First-principles data

C5H10N10O2 (space group P-1)
functional: r2SCAN+D3(BJ)-ATM
volume: 10.2 Å³/atom
lab value: volume 10.41 Å³/atom (100 K, diffraction)

Sn3Ge2Si3 (space group P3m1), at 2 GPa
functional: DFT-PBEsol
volume: 24.9 Å³/atom

Zn3Cd5Se4Te4 (space group Cm)
functional: DFT (r2SCAN)
volume: 29.5 Å³/atom

C6H4ClNO2 (space group P1), at 4 GPa
functional: PET-OMat-S+D3(BJ) (machine-learned potential)
volume: 9.2 Å³/atom
lab value: C6H4ClNO2 (P1) at ambient pressure: volume 11.08 Å³/atom (90 K, diffraction)